formula & space group & system & method & remark & volume [Å³/atom] & experimental value \\
\hline
trigonal ordered In$_{0.5}$Ga$_{0.5}$N & P3m1, No. 156 & - & GFN1-xTB (tight binding) & - & 15.0 & - \\
cubic LaAlO3 & Pm-3m & -1.5% uniaxial strain along [111] & PBEsol & - & 10.7 & unstrained LaAlO3 (Pm-3m): volume 11.08 Å³/atom (diffraction) \\
cristobalite-type germanium dioxide & P4$_1$2$_1$2, No. 92 & +0.8% equibiaxial strain in (110) & MACE-MPA-0 (machine-learned potential) & - & 16.3 & unstrained GeO2 (P42/mnm): volume 9.20 Å³/atom (diffraction) \\
B2 MnZn & Pm-3m & - & SevenNet-0 (machine-learned potential) & not the ground state & 13.6 & volume 14.47 Å³/atom (diffraction) \\
orthorhombic Ga$_2$CuSn & Pmm2, No. 25 & - & PBEsol & - & 17.9 & - \\
monoclinic Hf$_3$SnO$_8$ & C2/m, No. 12 & - & SevenNet-l3i5 (machine-learned potential) & - & 12.7 & - \\
cubic LiNiAl$_2$ & Fm$\bar{3}$m, No. 225 & - & optB88-vdW & - & 12.7 & - \\
stannite Cu$_2$HgSiTe$_4$ & - & - & MACE-MPA-0 (machine-learned potential) & - & 29.1 & - \\
trigonal ordered In$_{0.5}$Al$_{0.5}$As$_{0.5}$Sb$_{0.5}$ & P3m1, No. 156 & P = 4 GPa & CHGNet 0.3.0 (machine-learned potential) & doubtful: it relaxed to a cell whose proportions differ from the given one's by over 8% & 26.7 & - \\
monoclinic ScTaMo$_2$ & P2/m, No. 10 & +2% equibiaxial strain in (001) & PBE & - & 17.8 & - \\
monoclinic ordered Ta$_{0.75}$Nb$_{0.25}$C & C2/m, No. 12 & +2% equibiaxial strain in (001) & r2SCAN & - & 11.5 & - \\
SnSi2Ge3 & P3m1 & - & PBEsol & - & 23.5 & - \\